Calculated properties

1. W2MoSi6 in C222, +1.2% biaxial strain in the (100) plane: PBEsol lowest optical phonon at the zone centre (negative if imaginary) 150.3 cm⁻¹
2. CaF2-type PtAl2: MS2 energy of formation -0.83 eV per atom [experiment: formation enthalpy = -252 kJ/mol (quoted from the de Boer and Pretorius compilations)]
3. Mo3 S5 Se3 W1 in Cm, no. 8, +1.5% biaxial strain in the (100) plane: GFN1-xTB (tight binding) volume 18.7 Å³ per atom
4. Sr2VSnS6 in P-3m1, at 6 GPa: PBEsol net moment 0.10 μB per atom
5. rocksalt CsI, +1.5% biaxial strain in the (001) plane: MACE-MPA-0 (machine-learned potential) volume 59.5 Å³ per atom [experiment: unstrained CsI (Pm-3m): volume = 47.62 Å³/atom (diffraction)]
6. Co1 In1 Ni1 in P3m1, no. 156, +1% biaxial strain in the (0001) plane: PBE density of states within about 0.2 eV of the Fermi level 0.969 states/eV per atom, spin polarisation near the Fermi level -46.10 %, largest spin moment on one atom 1.089 μB
7. Nb5N6 in P63/mcm: optB88-vdW calculated band gap 0.00 eV
8. Co1 Hf2 Ni2 Si4 in Imm2, no. 44: PBEsol (remark: doubtful: it includes the strain energy of another functional's geometry) energy of formation -0.35 eV per atom